ordered InAs0.25P0.25Sb0.5 (I-4) (under uniaxial strain of +2% in the [001] direction) was studied in r²SCAN, where its mean strain normal to the load axis equals -0.680 %.
Within PBEsol, In6NP4As (R3) ((0001)-plane biaxial strain: +2%) is found to have a V/N of 24.4 Å^3/atom.
HfRuIrGa (F-43m) was studied in PBEsol, where its Hill-averaged Poisson ratio equals 0.297, its longitudinal sound speed in the polycrystalline material equals 5.065 km s⁻¹, its shear sound speed (polycrystalline) equals 2.724 km s⁻¹ and its Debye characteristic temperature from elastic data equals 366.7 K.
Within RPA@r²SCAN, cubic perovskite BaMoO3 (Pm-3m) is found to have an enthalpy of formation of -2.57 eV atom⁻¹. Experiment gives it a formation enthalpy of -1227 kJ/mol (give or take 0.031, at 298 K, by bomb calorimetry and emf).
Within HSE12s, TaNi2Cu (I-4m2) (on the lattice of ZrNi2Cu) is found to have an electronic density of states near the Fermi level (within about 0.2 eV) of 0.379 states/eV per atom, a spin polarization near E_F of -1.90 % and a maximum local spin moment of 0.988 μ_B.
HgSiF6 (R-3) was studied in r²SCAN, where its enthalpy of formation equals -2.74 eV atom⁻¹.
Within r²SCAN, ordered Ge0.5Si0.5C (P-4m2) ((001)-plane biaxial strain: +3%) is found to have a strain energy of 24.38 meV per atom and an avg. in-plane stress (+ = tension) of 11.37 GPa.
Within HSE06, RbBiS2 (R3m) (fixed CsBiS2 cell) is found to have a computed direct band gap of 2.501 eV.
LaYTa2O8 (P2) (-1.2% biaxial strain in the (001) plane) was studied in PBEsol (remark: without LO-TO splitting), where its top zone-centre optical mode equals 801 cm^-1.
Y2VCu3 (R-3m) was studied in PBEsol, where its shear sound speed (polycrystalline) equals 2.072 km s⁻¹ and its Debye characteristic temperature from elastic data equals 269.5 K.
ScInN2 (P4/nmm) was studied in PBEsol, where its computed E_gap equals 0.37 eV.
Fe2Al3 (P-3m1) was studied in OFR2, where its electronic density of states near the Fermi level (within about 0.4 eV) equals 0.635 states/eV per atom and its maximum local spin moment equals 1.921 μ_B.
Within LDA, La6Sc2SO (Fm-3m) is found to have a compression modulus of 60 GPa.
Within rSCAN, TaO (P4/nmm) (under uniaxial strain of +2.4% in the [001] direction) is found to have an electronic density of states near the Fermi level (within about 0.2 eV) of 0.643 states/eV per atom and an average Fermi velocity of 3.844 10⁵ m/s.
Within PBEsol, YGaCO (R-3m) (fixed YAlCO cell) (remark: without LO-TO splitting) is found to have a top zone-centre optical mode of 671 cm^-1.
Nb3VSi2C2 (P3m1) (fixed Nb3VGa2C2 cell) was studied in PBEsol, where its bulk resistivity at room temperature equals 25.2 μΩ cm.
PtCu6Zn (P4/mmm) was studied in PBEsol, where its bulk resistivity at room temperature equals 4.8 μΩ cm.
Within PBEsol, Nb3Ta4Mo (P4/mmm) is found to have an elastic constant C33 of 294.6 GPa, an elastic constant C44 of 47.24 GPa, a Hill-averaged Poisson ratio of 0.380, a longitudinal sound speed in the polycrystalline material of 4.578 km s⁻¹, a shear sound speed (polycrystalline) of 2.012 km s⁻¹ and a Debye characteristic temperature from elastic data of 261.8 K.
Within PET-OMat-S (machine-learned potential), MgCu2SiSe4 (I-42m) is found to have an elastic constant C44 of 34.14 GPa, a Hill-averaged Poisson ratio of 0.322, a longitudinal sound speed in the polycrystalline material of 4.523 km s⁻¹, a shear sound speed (polycrystalline) of 2.319 km s⁻¹ and a Debye characteristic temperature from elastic data of 274.0 K.
Within PBEsol+SOC, NaVCl3 (P63/mmc) (remark: not the ground state) is found to have a maximum local spin moment of 2.581 μ_B and a magnitude of the largest atomic orbital magnetic moment of 0.033 μ_B.
HfRhNiCu (Pmmm) ((001)-plane biaxial strain: +1.6%) was studied in WC, where its V/N equals 13.8 Å^3/atom.
NaAlSnS4 (I-4) was studied in SevenNet-l3i5 (machine-learned potential), where its lowest zone-center optical phonon frequency (negative if imaginary) equals 83.68 cm^-1.
Within PET-OMAD-S (machine-learned potential), Hf3VC4 (Pm-3m) (remark: without LO-TO splitting) is found to have a top zone-centre optical mode of 612 cm^-1.
Within HSEsol, GaAl2PBi2 (P3m1) (on the lattice of GaAl2PSb2) is found to have a computed E_gap of 0.00 eV.